First-principles data

Task: estimate the DFT-PBE result for a Mo(001) slab (9.5 Å film).
Answer: WF 3.83 eV
In experiments on the (001) surface of Mo (Im-3m), the work function is 4.5 eV (single crystal, (001) face, thermionic emission).

Q: What does DFT-r2SCAN give for a Ni3 Pd2(100) slab (space group C2/m) (11.2 Å film)?
A: The WF is 4.63 eV.

Task: estimate the WC result for a Ni1 Pt1 Si2(100) slab (space group Pmn2₁) (8.8 Å film).
Answer: WF 4.86 eV

Q: What does PW91 give for a Ge2 Hf1 Si2 Ti1(100) slab (space group C2) (8.8 Å film)?
A: The WF is 4.11 eV.

Q: What does DFT-PBEsol give for the (101) surface of YB2C2 (space group P4/mbm) (8.8 Å film)?
A: The WF is 3.51 eV.

Q: What does DFT-PBEsol give for a Mo3 Sn1(0001) slab (space group P6₃/mmc) (9.3 Å film)?
A: The WF is 4.65 eV.

Task: estimate the DFT (LDA) result for a two-dimensional crystal of Ge1 Sb2 Se1 Te3 (space group R3m) (2 layers) (remark: doubtful).
Answer: WF 4.38 eV

Q: What does DFT (LDA) give for a Co1 Fe4(100) slab (space group C2/m) (3.5 Å film) (remark: doubtful)?
A: The WF is 4.69 eV.

Q: What does PBE+D3(BJ) give for an Ag1 Li2 Sn2(001) slab (space group I4₁/amd) (9.9 Å film)?
A: The WF is 3.91 eV.

Task: estimate the DFT-PBE result for the (10-10) surface of Hf2CN (space group P-3m1) (11.0 Å film).
Answer: WF 3.38 eV

Q: What does DFT-PBEsol give for an Al5 Cu4 Fe1(101) slab (space group P4/mmm) (11.5 Å film) (remark: doubtful)?
A: The WF is 4.45 eV.

Q: What does DFT-PBEsol give for a Hf1 O8 Zr3(010) slab (space group Immm) (3.5 Å film)?
A: The WF is 5.87 eV.

Q: What does RPBE give for a C1 Ge5(100) slab (space group Imm2) (5.7 Å film)?
A: The WF is 4.57 eV.

Task: estimate the DFT-HSE06 result for a (001)-oriented film of O5 Ti3 (about 10 Å thick, with W for the outermost Ti) (remark: doubtful: this k-mesh is coarse for a metal).
Answer: WF 4.47 eV

Q: What does DFT-PBE give for a tetragonal AgO(001) slab (4.6 Å film)?
A: The WF is 5.40 eV.

Q: What does DFT-PBE give for a D022 VNi₃(100) slab (space group I4/mmm) (8.7 Å film)?
A: The WF is 4.72 eV.

Task: estimate the BLYP result for a Pd(001) slab (3.9 Å film).
Answer: WF 4.92 eV
Experimentally, Pd (Fm-3m) has a work function of 5 eV (polycrystal, outgassed and annealed at high temperature in high vacuum).

Task: estimate the DFT (LDA) result for a hcp Y(101̄1) slab (8.2 Å film).
Answer: WF 3.42 eV
In experiments on Y (P63/mmc), the work function is 3.1 eV (photoelectric measurement).

Task: estimate the DFT-r2SCAN result for a Ca2 N1(101̄1) slab (space group R3̄m) (9.1 Å film).
Answer: WF 2.39 eV
In the lab, Ca2 N1 (R-3m) shows a work function of 2.6 eV (photoemission).

Task: estimate the DFT-PBEsol result for a Cu1 Ni3 Pt2(001) slab (space group P2/m) (12.5 Å film).
Answer: WF 5.37 eV

Task: estimate the DFT-PBE result for a Ge2 Si2 W1 Zr1(010) slab (space group Amm2) (4.8 Å film).
Answer: WF 4.06 eV

Q: What does DFT-PBE give for neutral antisite Pb on the Se sublattice (Pb_Se) in a sheet of Pb1 S1 Se1 Sn1 (36-atom cell) (remark: doubtful)?
A: The WF is 4.04 eV.

Q: What does DFT (LDA) give for a Co1 Ni1 Si4(100) slab (space group C2/m) (18.7 Å film)?
A: The WF is 5.04 eV.

Task: estimate the SCAN result for a B33 ZrNi(001) slab (10.2 Å film).
Answer: WF 3.98 eV

Q: What does DFT-r2SCAN give for a C40 TaSi₂(0001) slab (8.8 Å film)?
A: The WF is 4.20 eV.
When TaSi2 (P6222) is measured, the work function is 4.71 eV (298 K).

Task: estimate the DFT-HSE06 result for a (111) film of La3In (about 9 Å thick) (remark: doubtful: this k-mesh is coarse for a metal).
Answer: WF 3.10 eV

Task: estimate the DFT (LDA) result for a t-Te(0001) slab (8.0 Å film).
Answer: WF 5.14 eV
Measurements on Te (hexagonal, P3121) find a work function of 4.95 eV.

Q: What does DFT-PBE give for the (100) surface of Na4PdPtAs4 (space group C2/m) (13.6 Å film)?
A: The WF is 2.35 eV.

Q: What does DFT-PBEsol give for a fluorite-type NiSi₂(311) slab (8.1 Å film)?
A: The WF is 5.04 eV.
Experimentally, NiSi2 (Fm-3m) has a work function of 5.03 eV.

Task: estimate the DFT-PBEsol result for a Mo1 Ru3(0001) slab (space group P6₃/mmc) (12.9 Å film).
Answer: WF 4.81 eV

Q: What does DFT-r2SCAN give for S substituting for Cl in a sheet of YCl (25% S) (remark: doubtful)?
A: The WF is 3.79 eV.

Task: estimate the DFT-PBEsol result for a Co5 Fe1(001) slab (space group P2/m) (6.0 Å film).
Answer: WF 5.15 eV